double perovskite La₂MgGeO₆
functional: r2SCAN
formation energy: -3.13 eV/atom

Cu₂BeGeSe₄ (No. 121)
functional: r2SCAN
formation energy: -0.43 eV/atom

La5Ge2Bi2 (Cmce)
functional: r2SCAN+rVV10
formation energy: -1.07 eV/atom

Ta₂S (No. 129)
functional: optB86b-vdW
formation energy: -0.64 eV/atom

kesterite-type Cu₂ZnGeTe₄
functional: r2SCAN+rVV10
formation energy: -0.21 eV/atom

HgIn₄As₄Se (No. 160)
functional: r2SCAN+rVV10
formation energy: -0.34 eV/atom

Li₂Mg₃Si₂ (No. 10)
functional: r2SCAN
formation energy: -0.24 eV/atom

AgCuCdSiTe₄ (No. 82)
functional: HSE06
formation energy: -0.29 eV/atom

Li₂SbF₅ (No. 8)
functional: r2SCAN
formation energy: -2.81 eV/atom

ordered Ba₂Ge₀.₅Si₀.₅S₄ (No. 26)
functional: r2SCAN
formation energy: -1.79 eV/atom

Mo₁₆Ni₃₁In (No. 42), spin-restricted
functional: r2SCAN
formation energy: -0.01 eV/atom

Sc₄In₂C (No. 139)
functional: r2SCAN
formation energy: -0.55 eV/atom

Bi2O2Se (I4/mmm)
functional: vdW-DF-cx
formation energy: -1.06 eV/atom
lab value: formation enthalpy -437.7 kJ/mol, or -0.9072 eV/atom (298 K, temperature dependence of measured decomposition pressure)

In₄GeSe₄ (No. 205)
functional: HSE06
formation energy: -0.55 eV/atom

InAlBiAs (No. 24)
functional: r2SCAN
formation energy: -0.22 eV/atom

La2RuN3 (Immm)
functional: r2SCAN
formation energy: -1.11 eV/atom